Calculated properties

formula & symmetry & case & method & remark & result & expt. \\
\hline
(010) monoclinic SrW2O6 surface & #12 & t_film = 8.8 Å & HSE06 & - & electron affinity (EA) 3.74 eV & - \\
Y2CuGa & P4/mmm & Li substituting for Ga, 1 in 8 & BEEF-vdW & - & density of states within about 0.4 eV of the Fermi energy 0.797 states/eV per atom & - \\
(110) monoclinic V8Mo4Cr surface & #12 & t_film = 7.6 Å & PBEsol & - & density of states within about 0.2 eV of the Fermi energy 1.222 states/eV per atom & - \\
(001) monoclinic SrP2 surface & #14 & t_film = 11.9 Å & PBEsol & doubtful: the cells may differ in a second way, such as a distortion that only some of them made, so their differences needn't come from the stated change & WF 3.85 eV & - \\
(010) orthorhombic Zr2VCN2 surface & #44 & t_film = 6.7 Å & PBEsol & - & surface formation energy 1.37 J/m² & - \\
rhombohedral Li2SeI6 & #148 & - & PBEsol+D3(BJ) & doubtful: it includes the strain energy of another functional's geometry & ΔEf -1.04 eV/atom & - \\
monoclinic AuSn3Sb & #14 & - & WC & doubtful: it includes the strain energy of another functional's geometry & ΔEf 0.01 eV/atom & - \\
trigonal YPdZn & #157 & In replacing Zn (In_Zn), substitution level 1/9 & vdW-DF-cx & doubtful: it includes the strain energy of another functional's geometry & substitution energy -0.17 eV & - \\
monoclinic MgV3O4F4 & #6 & - & r2SCAN0 & doubtful & calculated maximum gap around the Fermi energy 1.805 eV; calculated electronic gap between occupied and empty levels 1.805 eV & - \\
(110) tetragonal CrMn2Ni surface & #123 & t_film = 6.1 Å & optB88-vdW & doubtful & net magnetization 1.04 μB per atom & - \\
orthorhombic In2Ga5P2As5 & #44 & neutral vacancy on the In sublattice (V_In) (next to 4 As), 28 atoms/cell & PBEsol & - & calculated maximum gap around the Fermi energy 0.253 eV; calculated electronic gap between occupied and empty levels 0.000 eV & - \\
tetragonal CaRhSiN & #129 & - & PBEsol & - & average volume per atom 15.4 A^3/atom & - \\
monoclinic Sn2SiSe4 & #8 & - & TASK & - & calculated VBM–CBM gap 1.33 eV & - \\
(010) monoclinic Ag2HgGeSeTe3 surface & #8 & t_film = 13.3 Å & PBEsol & - & surface formation energy 0.36 J/m² & - \\
orthorhombic ZrTa5NiGe2 & #38 & - & PBEsol & - & average volume per atom 16.6 A^3/atom & - \\
(010) monoclinic In4AlAs3Sb2 surface & #8 & t_film = 4.4 Å & LDA & - & ionisation energy 5.18 eV & - \\
La4IrPdTe2 & P2/m & neutral C interstitial, 32-atom cell & r2SCAN+SOC & - & density of states within about 0.4 eV of the Fermi energy 0.548 states/eV per atom & - \\
(11-20) trigonal Li6NCl3 surface & #164 & t_film = 7.2 Å & r2SCAN+D3(BJ) & - & electron affinity (EA) 1.51 eV & - \\
tetragonal Fe4CoNi11 & #123 & Cu replacing Fe (Cu_Fe) (site 3 of 3), 25% Cu substitution & SOGGA & - & density of states within about 0.4 eV of the Fermi energy 0.908 states/eV per atom; spin polarisation in the vicinity of the Fermi level -56.90 %; total magnetic moment per cell 16.61 μ_B; highest spin magnetic moment among all atomic sites 2.815 μ_B & - \\
(11-20) trigonal InMnGaF6 surface & #149 & t_film = 5.4 Å & r2SCAN & - & highest spin magnetic moment among all atomic sites 4.308 μ_B & - \\
trigonal FeCo3Pd2 & #164 & - & MACE-MPA-0 (machine-learned potential) & without LO-TO splitting & ω_max(Γ) 213 cm⁻¹ & - \\
trigonal Ba2H3I & #164 & neutral vacancy on the I sublattice (V_I), 24 atoms/cell & PBEsol & - & total magnetic moment per cell 1 μ_B; highest spin magnetic moment among all atomic sites 0.012 μ_B & - \\
hexagonal Mg15Y & #187 & In replacing Mg (In_Mg) (site 5 of 5), substitution level 1/30 & MS-PBEl & - & density of states within about 0.4 eV of the Fermi energy 0.461 states/eV per atom & - \\
(100) tetragonal Mg2Si surface & #129 & t_film = 4.1 Å & sX-LDA & doubtful & calculated VBM–CBM gap 0.21 eV & bulk Mg2Si (Fm-3m): band gap 0.77 eV (extrapolated to 0 K) \\
monoclinic HfZrVS6 & #8 & ultrathin sheet, layer count 1 & r2SCAN+D3(BJ) & - & net magnetization 0.11 μB per atom & - \\
CuFeSe2 & P-42m & Cd substituting for Cu (6-fold site), 1 in 8 & N12 & doubtful & total magnetic moment per cell 0.000 μ_B; highest spin magnetic moment among all atomic sites 2.894 μ_B & - \\
tetragonal TiIr2Ga & #123 & - & PBEsol & - & density of states within about 0.4 eV of the Fermi energy 0.529 states/eV per atom & - \\
tetragonal Mg4FeRh5 & #123 & - & PBEsol & - & single-crystal elastic constant C13 105.5 GPa; single-crystal elastic constant C33 196.4 GPa; single-crystal elastic constant C44 90.84 GPa; highest spin magnetic moment among all atomic sites 3.216 μ_B; ν_VRH 0.284; polycrystalline P-wave velocity 5.520 km/s & - \\
TiSbTe & Immm & (100) surface, 11.1 Å film & PBEsol & - & density of states within about 0.2 eV of the Fermi energy 0.537 states/eV per atom & - \\
monoclinic ordered Hf0.25Ti2.75N4 & #6 & - & evGW@r2SCAN & - & calculated VBM–CBM gap 1.04 eV & - \\
triclinic PbBi3Fe3TiO12 & #1 & neutral vacancy on the O sublattice (V_O) (site 10 of 12), 40 atoms/cell & HSE06 & not the ground state & calculated electronic gap between occupied and empty levels 0.269 eV; total magnetic moment per cell 28 μ_B; highest spin magnetic moment among all atomic sites 3.986 μ_B & - \\
cubic K2HfTaO6 & #225 & neutral N interstitial (N_i), 40 atoms/cell & r2SCAN & - & density of states within about 0.4 eV of the Fermi energy 0.230 states/eV per atom & - \\